DFT results

## Sc4C3 (I-43d)
r2SCAN+rVV10 results
enthalpy of formation: -0.7 eV per atom

## SrHf(BO₃)₂ (R3̄c)
r2SCAN meta-GGA results
volume: 12 Å3/atom

## KCuS (Pnma)
DFT (PBE) results
volume: 30 Å3/atom

## Li₄Fe₃F₁₂ (P1), transition: Curie
r2SCAN+U fit to orders results
mean-field Curie temperature from energy mapping: 164 K

## Cs₂Pt₄Cd₃ (Ibam)
HSE06 hybrid DFT results
calculated electronic band gap: 0.0 eV

## LiCuO₂ (C2/m), compare: structure
DFT-LDA results
volume in the local-density approximation: 8.83 Å3/atom
LDA formation energy: -1.342 eV per atom

## LiIO₄ (lithium periodate) (P2/c)
a learned potential, on a structure that the potential relaxed and DFT didn't results
volume after relaxation with a machine-learning interatomic potential instead of DFT: 10.84 Å3/atom
E_f (MLIP energy and geometry, not DFT-relaxed): -0.780 eV per atom
machine-learned force field energy above the hull of competing phases (MLFF-optimised geometry, not optimised by DFT): 116 meV per atom
measured: LiIO4 (P21/c): volume = 14.40 Å³/atom (diffraction)

## Ba₃CoO₅ (I4/mcm)
r2SCAN meta-GGA results
net magnetic moment μ: 0.0 μ_B/atom

## Pd2I5Br (P-1)
r2SCAN+rVV10 results
mass density: 6.24 g/cm^3
energy relative to competing phases: 19 meV per atom
cohesive energy per atom: 2.42 eV per atom
total DOS at the Fermi energy: 0.17 per eV per atom

## Pb₃V₂O₈ (lead orthovanadate) (R3̄m)
r2SCAN meta-GGA results
net magnetic moment μ: 0.0 μ_B/atom

## Mg₂Ni₃P₄ (P6̄2m)
a learned potential, on a structure that the potential relaxed and DFT didn't results
volume after relaxation with a machine-learning interatomic potential instead of DFT: 15.72 Å3/atom
E_f (MLIP energy and geometry, not DFT-relaxed): -0.261 eV per atom
machine-learned force field energy above the hull of competing phases (MLFF-optimised geometry, not optimised by DFT): 354 meV per atom

## W (Pm-3n), no spin
DFT (PBE) results
calculated electronic band gap: 0.0 eV
measured: W (β, Pm-3n): band gap = 0 eV (a metal, no gap)

## RbAuUNTe (P4/nmm)
r2SCAN meta-GGA results
mass density: 8.56 g/cm^3
energy relative to competing phases: 46 meV per atom
cohesive energy per atom: 4.50 eV per atom
total DOS at the Fermi energy: 0.37 per eV per atom

## Gd2CBr2 (R-3m)
r2SCAN+rVV10 results
maximum local magnetic moment: 6.95 μ_B
spontaneous magnetization: 1.34 T
magnetic energy difference ΔE = E_other − EFM (lowest-energy other order): 0.0 meV per magnetic atom

## Ba5GeO3 (C2/c), no spin
r2SCAN meta-GGA results
mass density: 5.11 g/cm^3
cohesive energy per atom: 4.48 eV per atom

## Ti₄MoAl₅ (P4/m)
r2SCAN meta-GGA results
net magnetic moment μ: 0.0 μ_B/atom

## K4CuO4 (C2/m)
r2SCAN meta-GGA results
maximum local magnetic moment: 0.23 μ_B
spontaneous magnetization: 0.07 T
magnetic energy difference ΔE = E_other − EFM (lowest-energy other order): 0.0 meV per magnetic atom

## Ti₃Cd₂C₂ (R3̄m)
r2SCAN meta-GGA results
volume: 14 Å3/atom

## CdZnCl4 (Fd-3m)
r2SCAN+rVV10 results
mass density: 3.23 g/cm^3
energy relative to competing phases: 269 meV per atom
cohesive energy per atom: 2.53 eV per atom

## Li₅SeS₂ (P3m1)
r2SCAN meta-GGA results
net magnetic moment μ: 0.0 μ_B/atom

## RbY(CO3)2 (R-3m)
r2SCAN meta-GGA results
volume: 15 Å3/atom

## Cr5O12 (Fmm2)
r2SCAN+rVV10 results
bulk modulus: 41 GPa

## Cu₄SiAs₃P₅ (P1̄)
HSE06 hybrid DFT results
net magnetic moment μ: 0.0 μ_B/atom

## K₂Sn₂S₅ (C2/c)
DFT (PBE) results
mass density: 3.14 g/cm^3
energy relative to competing phases: -16 meV per atom
cohesive energy per atom: 3.37 eV per atom
measured: density = 3.33 g/cm³ (monoclinic, X-ray)